crystal & space group & case & method & remark & result & expt. \\
\hline
C14 YOs2 & P63/mmc & (10-10) surface, 4.5 Å film & PBEsol & - & work function 3.18 eV & - \\
Mo & - & (110)-cut slab, approximately 9 Å thick & PBE & - & D(E) averaged from about 0.2 eV below to about 0.2 eV above E$_F$ 0.931 states/eV per atom & - \\
GeSiO$_4$(100) & P$\bar{4}$2$_1$m, #113 & film thickness 6.5 Å & PBE & - & CBM depth below vacuum 5.32 eV & - \\
GeSi$_5$ & C2/m, #12 & - & LDA & doubtful: it includes the strain energy of another functional's geometry & enthalpy of formation 0.01 eV atom⁻¹ & - \\
NbSi$_2$ & P3$_1$12, #151 & tantalum-on-niobium substitution, sublattice concentration 1/9 & PBEsol & - & D(E) averaged from about 0.4 eV below to about 0.4 eV above E$_F$ 0.325 states/eV per atom & - \\
Cd$_3$Hg$_2$S$_4$Se(11$\bar{2}$0) & R3m, #160 & film thickness 8.5 Å & PBE0 & - & calculated E$_{gap}$ 2.65 eV & - \\
NbWC2 & P4/mmm & (110) surface, 6.6 Å film & PBEsol & - & calculated E$_{gap}$ 0.00 eV & - \\
HfZr$_3$Si$_3$Ge & Pm, #6 & - & r2SCAN & - & crystallographic density D$_x$ 7.121 g/cm³; ⟨d$_{NN}$⟩ 2.616 Å; a 5.317 Å; unit cell dimension b 3.812 Å; unit-cell parameter c 7.008 Å; β angle of the conventional unit cell 90.02 deg & - \\
In2GaAl2As5 & R3m & - & PBE & - & c$_{44}$ 28.13 GPa & - \\
rhombohedral Al4C3 & R-3m & - & PBE & - & calculated widest band gap in the vicinity of the Fermi level 1.315 eV; calculated electronic gap between occupied and empty levels 1.315 eV & band gap = 2.3 eV (single crystal, optical absorption) \\
rutile MgF$_2$(001) & P4$_2$/mnm, #136 & film thickness 9.3 Å & PBE & - & CBM depth below vacuum 1.94 eV & - \\
Sn3Si & P3m1 & - & PBE & - & volume 32.2 A^3/atom & - \\
FeTaO$_4$(001) & P2$_1$/c, #14 & film thickness 7.6 Å & r2SCAN & not the ground state & net magnetization 0.83 Bohr magnetons per atom & - \\
AgCu$_2$Al$_3$(110) & P2/m, #10 & film thickness 7.1 Å & LDA & - & work function 4.63 eV & - \\
HfTiC & R3m, #160 & phosphorus-on-carbon substitution, biaxial ε$_∥$ = +0.5% on (0001), 14.3% P & PBEsol & - & D(E) averaged from about 0.4 eV below to about 0.4 eV above E$_F$ 0.627 states/eV per atom & - \\
InGaS$_2$ & R3m, #160 & - & PET-OMAD-S+D3(BJ) (machine-learned potential) & - & G$_{VRH}$ 22.00 GPa; VRH Young's modulus 55.63 GPa; c$_{11}$ 93.47 GPa; c$_{12}$ 33.16 GPa; c$_{13}$ 17.75 GPa; c$_{33}$ 51.22 GPa & - \\